Computed values

Compound, Space group, System, Method, Remark, Volume [Å³/atom], observed
CuPdSr2, R3m, -, r2SCAN+rVV10, -, 31.6, -
Hf0.952Co0.048S2, P-3m1, randomly mixed alloy, r2SCAN+rVV10, -, 21.9, -
Ga1.9Al0.1Se3, Cc, random alloy, r2SCAN meta-GGA, -, 25.2, -
PdS1.5Se0.5, Pbca, random alloy, r2SCAN+rVV10, -, 19.9, -
GeNbTe, P4/nmm, -, r2SCAN+rVV10, -, 21.9, -
LaTe2, P4/nmm, -, r2SCAN+rVV10, -, 31.8, volume = 31.74 Å³/atom (diffraction)
NiAs-type cobalt(II) selenide, P6_3/mmc, -, r2SCAN meta-GGA, -, 15.7, volume = 15.12 Å³/atom (diffraction)
V2GdO4, C2, -, r2SCAN+U, -, 11.5, -
Sc4CON2, I4/mmm, -, r2SCAN meta-GGA, -, 11.6, -
TaInCl6, R-3m, -, r2SCAN+rVV10, -, 27.0, -
Sr0.967Ag0.033O, Fm-3m, random alloy, r2SCAN meta-GGA, -, 17.0, -
BiLiO2, P4/nmm, -, r2SCAN+rVV10, -, 13.7, BiLiO2 (Ibam): volume = 14.51 Å³/atom (diffraction)
Lu0.75Gd0.25TaO4, P2/c, randomly mixed alloy, r2SCAN meta-GGA, -, 12.1, -
C8H7CoN3O2S2, P-1, -, r2SCAN+rVV10, -, 11.7, "volume = 12.50 Å³/atom (298 K, diffraction)"
Sr2V0.733Ir0.267O4, I4/mmm, randomly mixed alloy, r2SCAN+U, "One of its two starts of the spins gave no result, and may have been far lower, so its energies are only upper limits", 13.3, -
NiNbTe2, Pmna, -, r2SCAN+rVV10, -, 22.8, -
InP0.756As0.244, F-43m, randomly mixed alloy, r2SCAN+rVV10, -, 26.1, -
VCaO3, C2/m, -, r2SCAN meta-GGA, -, 10.7, -
PtPd3S4, P4_2/m, -, r2SCAN meta-GGA, -, 17.3, -
In0.492Al0.508P, F-43m, randomly mixed alloy, r2SCAN+rVV10, -, 22.7, -
SnCs2Se2S, C2/m, -, r2SCAN+rVV10, -, 38.3, -
SrIrO4, Pbcm, -, r2SCAN meta-GGA, -, 12.6, -
MgAgBr4, P-1, -, r2SCAN+rVV10, -, 27.2, -
Au2MgHF11, P2_1/c, -, r2SCAN+rVV10, -, 13.7, -